We ran r2SCAN+rVV10 on Sc2CoSiGe in C2/m and found that its DOS near EF (about ±0.2 eV) is 0.576 states/eV per atom.

When palladium on the platinum site (10-fold site) in Fe2P-type Pt2Ge (doped with 5.56% palladium) is calculated with hybrid DFT (HSE06) (remark: doubtful), the DOS near EF (about ±0.4 eV) is 0.158 states/eV per atom.

We ran HSE12 on In4NAs3 in P21 and found that its calculated electronic gap between occupied and empty levels is 0.040 eV.

When Cu2Sb2O2SSe in P4mm is calculated with hybrid DFT (HSE06), the volume is 15.7 Å3/atom.

When Hf2Pd2Te7Cl in P-3m1 (middle pair) is calculated with r2SCAN+rVV10+SOC, the DOS near EF (about ±0.4 eV) is 0.500 states/eV per atom.

When the (100) surface of KH2MnPO5 in Pmn21 (5.7 Å film) is calculated with DFT-PBEsol (remark: not the ground state), the γ_surf is 0.41 J m⁻².

When a sheet of CoSb2O3Br2 is calculated with hybrid DFT (HSE06), the E_vac − E_VBM is 6.94 eV.

We ran hybrid DFT (HSE06) on a neutral B-on-P antisite in BaIr2BP in I4mm (25-atom cell) and found that its DOS near EF (about ±0.4 eV) is 0.182 states/eV per atom.

We ran PET-OMat-S (machine-learned potential) on the (110) facet of ZnFe in P4/mmm (10.7 Å slab) and found that its γ_surf is 1.61 J m⁻².

When Bi2PrO4Br in P4/mmm is calculated with DFT-PBEsol, the a is 3.936 Å and the lattice parameter c is 8.996 Å. In the lab, Bi2PrO4Br (P4/mmm) shows a = 3.938, c = 9.231 Å (diffraction).

When a neutral antimony antisite on the bromine site in SrCsSbBr6 in P312 (27 atoms/cell) is calculated with vdW-DF-cx, the net μ_spin per cell is 2 Bohr magnetons and the max. atomic spin moment ms is 1.680 Bohr magnetons.

When a 2D sheet of diarsenic triselenide (As2Se3) in P-3m1 (3 layers thick) is calculated with r2SCAN+D3(BJ), the cleavage energy Ecl is 0.34 J m⁻².

When cobalt on the nickel site (next to 6 Ir, 2 Ni and 4 Zr) in Ni3Ir3Zr2 in Pmmm (1 out of 12) is calculated with DFT-PBEsol, the DOS near EF (about ±0.4 eV) is 0.820 states/eV per atom.

We ran Stillinger-Weber (force field) on Hg3STe2 in I-4m2 and found that its single-crystal elastic constant C44 is 20.20 GPa, its νH is 0.351, its speed of sound (longitudinal, polycrystalline) is 2.958 km s⁻¹, its transverse wave speed cT in a polycrystalline solid is 1.418 km s⁻¹ and its elastic Debye temperature θD is 151.8 K.

When a neutral silicon vacancy (site 1 of 3) in PdPt3Sr2Si4 in P-4m2 (30 atoms/cell) is calculated with SOGGA, the DOS near EF (about ±0.4 eV) is 0.528 states/eV per atom.

When the (001) facet of Pd3AsSe in C2/m (6.4 Å slab) is calculated with PET-OMAD-S (machine-learned potential), the γ_surf is 0.27 J m⁻².

We ran DFT-PBEsol on monoclinic V6C5 in C2/m and found that its elastic Debye temperature θD is 886.5 K.

When the (11-20) facet of InAu4Sc2Mg in R-3m (7.0 Å slab) is calculated with DFT-PBEsol, the E_vac − EF is 4.06 eV.

When TiMoW4PtAl in Pm is calculated with MACE-MPA-0 (machine-learned potential), the volume is 15.7 Å3/atom.

We ran DFT-PBEsol on silver on the hafnium site in rock salt hafnium(III) nitride in Fm-3m (1 out of 27) and found that its ΔE_sub is 4.96 eV.

When K2OsBr6 in C2/m is calculated with hybrid DFT (HSE06), the max. atomic spin moment ms is 1.478 Bohr magnetons.

When In2TeSe in R-3m is calculated with DFT-PBEsol (remark: without LO-TO splitting), the highest-frequency Γ mode without LO–TO splitting is 123 1/cm.

When a neutral Au vacancy (site 3 of 4) in Ba2Au5Ge3 in P-4m2 (30-atom cell) is calculated with DFT (r2SCAN), the average outward breathing displacement of the defect's nearest neighbours is 0.138 Å and the greatest distance moved by any host atom is 0.190 Å.

When Ge substituting for Sb in Cs4Au2AsSb in Amm2 (1 in 4) is calculated with DFT (r2SCAN), the net μ_spin per cell is 1 Bohr magnetons and the max. atomic spin moment ms is 0.223 Bohr magnetons.

We ran PET-MAD-S 1.6 (machine-learned potential) on Ga2MgAg2Y2 in C2/m and found that its G_Hill is 32.04 GPa, its Young's modulus (Voigt–Reuss–Hill average) is 82.92 GPa, its highest Gamma-point phonon wavenumber of the calculated cell is 294.5 1/cm, its enthalpy of mixing ΔH_mix from the C2/m end members Y2Ag2Ga3 and Y2Ag2Mg3 is -34.60 meV atom⁻¹, its νH is 0.294 and its speed of sound (longitudinal, polycrystalline) is 4.195 km s⁻¹.

When AgCuAl2Te4 in I-42m is calculated with HSEsol, the effective mass of electrons is 0.15 m₀.

We ran DFT-PBEsol on a neutral hafnium vacancy in VHf2Ba3O9 in P-3m1 (30 atoms/cell) and found that its spin polarization near the Fermi level is -32.49 %, its net μ_spin per cell is 1.909 Bohr magnetons and its max. atomic spin moment ms is 0.405 Bohr magnetons.

When VCrTlI6 in P312 is calculated with DFT (r2SCAN), the effective mass of electrons is 1.19 m₀.

When In4B4P2Sb3As3 in Fmm2 is calculated with DFT-PBEsol, the DOS near EF (about ±0.4 eV) is 0.108 states/eV per atom and the enthalpy of mixing ΔH_mix from the P-4m2 end members In2B2PSb3 and In2B2PAs3 is -3.929 meV atom⁻¹.

When RbYTlInI6 in R3 is calculated with DFT (r2SCAN), the formation energy is -1.39 eV atom⁻¹.

When Cd3S2O in Cc is calculated with vdW-DF3-opt1 (remark: doubtful: it includes the strain energy of another functional's geometry), the enthalpy of mixing ΔH_mix from the P63mc end members CdO and CdS is 24.13 meV atom⁻¹.

We ran BEEF-vdW on the (10-10) facet of GaNiF6 in R-3 (7.1 Å slab) (remark: doubtful: it includes the strain energy of another functional's geometry) and found that its γ_surf is 0.54 J m⁻².